When Fe6HfSc2 [No. 141] (transition: Curie) is calculated with PBE force theorem, the θCW (magnetic force theorem) is 1300 K, the energy width of the spin-wave dispersion within the force-theorem approach is 550 meV and the spin-wave stiffness constant (magnetic force theorem) is 637 meV Å².
We ran r2SCAN+rVV10 on SnBa3N [No. 194] and found that its net magnetic moment μ is 0.16 μ_B/atom.
When KRu2Si2 [I4/mmm] is calculated with DFT-PBE, the V/N is 21.2 Å^3/atom.
When GdCs9Te6 [No. 82] is calculated with DFT-PBE, the calculated energy band gap is 1.27 eV.
When NaAsTe2 [No. 9] is calculated with hybrid DFT (HSE06), the calculated energy band gap is 1.16 eV.
When AgBaF4 [No. 140] is calculated with hybrid DFT (HSE06), the calculated energy band gap is 3.09 eV.
When Al2PbTe4 [No. 82] is calculated with HSE06 with spin-orbit coupling, the calculated energy band gap is 1.10 eV.
When V2TeO6 [No. 15] is calculated with r2SCAN+rVV10, the maximum on-site magnetic moment is 0.74 μB, the saturation magnetization is 0.22 T and the E(lowest non-FM order) − E(FM) is 1.9 meV per magnetic atom.
We ran DFT-PBE on Au2V [No. 191] and found that its V/N is 16.6 Å^3/atom. Experiment gives Au2V (Cmcm) a volume of 15.93 Å³/atom (diffraction).
When TiIr [P4/mmm] is calculated with DFT (r2SCAN), the B0 is 246 GPa.
When OsHf [No. 221] is calculated with DFT-PBE, the V/N is 17.3 Å^3/atom. When it is measured, the volume is 16.99 Å³/atom (diffraction).
We ran hybrid DFT (HSE06) on La2TlCl7 [No. 1] and found that its V/N is 34.8 Å^3/atom.
We ran r2SCAN+rVV10 on As2SeS2 [Cmc21] and found that its E_hull (compound itself excluded from the hull) is 38 meV/atom.
When LiFe2F6 [C2/m] is calculated with DFT-PBE, the ΔEf is -2.28 eV per atom.
We ran DFT (r2SCAN) on LuBiB2O6 [P21/c] and found that its ΔEf is -2.52 eV per atom.
We ran DFT (r2SCAN) on CrNaRbN2 [No. 2] and found that its mass density is 3.97 g/cm^3, its E_hull (compound itself excluded from the hull) is 47 meV/atom and its E_coh is 3.41 eV per atom.